{"compound": "PtNi3Ge2", "space_group": "P4mm, tetragonal", "method": "rSCAN", "electronic density of states near the Fermi level (within about 0.2 eV) [states/eV per atom]": 0.222}
{"compound": "Cu2Te2Se", "space_group": "C2/m", "system": "on the lattice of Ag2Te2Se", "method": "PET-MAD-S 1.6 (machine-learned potential)", "remark": "without LO-TO splitting", "top zone-centre optical mode [cm⁻¹]": 116}
{"compound": "BaZnO2", "space_group": "R-3m, rhombohedral", "system": "at 1 GPa", "method": "r2SCAN", "calculated energy band gap [eV]": 2.80}
{"compound": "lithium niobate-type ZnGeO3", "system": "-2% uniaxial strain along [11-20]", "method": "MVS", "calculated smallest direct gap [eV]": 2.937}
{"compound": "MgY3C", "space_group": "Pm-3m, cubic", "system": "on the lattice of MgY3O", "method": "PBEsol", "softest optical mode frequency at q = 0 (negative if unstable) [cm⁻¹]": 93.55}
{"compound": "GeO2", "space_group": "Ima2, orthorhombic", "system": "-1% uniaxial strain along [100]", "method": "r2SCAN", "softest optical mode frequency at q = 0 (negative if unstable) [cm⁻¹]": 78.88, "ε_∞ (isotropic average)": 2.295, "n_avg (long-wavelength limit, mean over directions)": 1.515, "observed": "unstrained GeO2 (P42/mnm): electronic permittivity 4.1 (in the basal plane); unstrained GeO2 (quartz, P3121): refractive index 1.735"}
{"compound": "Rb2PdHg2Cl8", "space_group": "C2/m", "system": "+0.75% shear strain between [010] and [001]", "method": "HSE06", "calculated energy band gap [eV]": 3.37}
{"compound": "Cu2SiO3", "space_group": "Cmc2_1, orthorhombic", "system": "+1.6% biaxial strain in the (100) plane", "method": "rVV10", "calculated smallest direct gap [eV]": 1.059}